First-principles data

Formula, Space group, System, Functional, Remark, Result, measured
SrIn2P2, "P63/mmc, No. 194", -, RPBE, -, frequency of the lowest Γ-point optical mode (negative values denote imaginary frequencies) 33.20 cm-1, -
BiMn2ScO6, "R3, No. 146", -, PBE, -, lattice constant a 5.396 Å; cell length c 14.18 Å; ρ_calc 6.406 g/cm³; mean distance to the closest neighbouring atom 2.048 Å; shortest Bi nearest-neighbour distance 2.368 Å; longest Bi bond length in the first coordination shell 2.417 Å, -
BaCo2Bi2O, P4/mmm, -, PBE, -, formation energy from the elements -0.30 eV atom⁻¹, -
ordered BaTi0.5Zr0.5O3, "P4/mmm, No. 123", 4.5 GPa, LDA, doubtful, directionally averaged hole effective mass (harmonic mean) 1.202 m₀, -
tetragonal CsPb2Cl5, -, -, PBEsol, -, atomic volume 29.6 Å3/atom, "volume 30.19 Å³/atom (223 K, diffraction)"
Pb3CdTe4, "Imma, No. 74", (100) in-plane biaxial strain of -1.6%, PBEsol, -, E_strained − E_unstrained 7.321 meV/atom; direction-averaged in-plane stress σip (positive for tension) -2.333 GPa, -
Na2TaNbO6, C2, -, r2SCAN+rVV10, -, electron effective mass m* 2.66 m₀, -
In2GaAlO6, P-6m2, at 8 GPa, r2SCAN, without LO-TO splitting, highest-frequency Γ mode without LO–TO splitting 783 cm-1, -
rock-salt GeSe, Fm-3m, -, PBEsol, -, ρ_calc 5.851 g/cm³; mean distance to the closest neighbouring atom 2.781 Å; lattice constant a 5.562 Å; average distance from the Se site to its 6 nearest neighbors 2.781 Å, a = 5.73 Å (high-temperature cubic B1); GeSe (Pnma): density 5.6 g/cm³
Sc4AlN5, R-3m, -3.6% biaxial strain in the (0001) plane, PET-MAD-S 1.6 (machine-learned potential), -, atomic volume 10.0 Å3/atom, -
ScGe2TaO6, "Fm-3m, No. 225", -, SevenNet-l3i5 (machine-learned potential), without LO-TO splitting, highest-frequency Γ mode without LO–TO splitting 894 cm-1, -
Fe2V3NiO8, "Cm, No. 8", -, PBE+U, -, lattice constant a 10.52 Å; b 6.035 Å; cell length c 6.002 Å; conventional-cell β 124.7 deg, -
C3Si5, "P3m1, No. 156", -, PBE0, -, calculated band gap Eg 0.00 eV, -
PbSiGe2, P-4m2, +1.2% uniaxial strain along [100], PBEsol, -, atomic volume 26.0 Å3/atom, -
Ga5AlN6, "R3, No. 146", -, PBEsol+D3(BJ), -, electron effective mass m* 0.20 m₀, -
ordered Mg0.5Zn0.5O, "R3m, No. 160", (10-10) in-plane biaxial strain of -2.25%, PET-OMAD-S (machine-learned potential), without LO-TO splitting, highest-frequency Γ mode without LO–TO splitting 557 cm-1, -